First-principles data

Calculations on ordered InP0.2As0.8 [#82] ((001) in-plane biaxial strain of +1%) with GGA-PBEsol yield a volume of 27.8 A^3/atom. Calculations on ordered Ge0.25Si0.75 [#156] with rSCAN yield a volume of 20.7 A^3/atom. In the lab, BaI2 (Pnma) shows a volume of 42.18 Å³/atom (diffraction). With PET-OMAD-S+D3(BJ) (machine-learned potential), we obtain for barium diiodide [#164] a volume of 45.8 A^3/atom. Calculations on AlB3N4 [#44] with PET-OMat-S+D3(BJ) (machine-learned potential) yield a volume of 9.7 A^3/atom.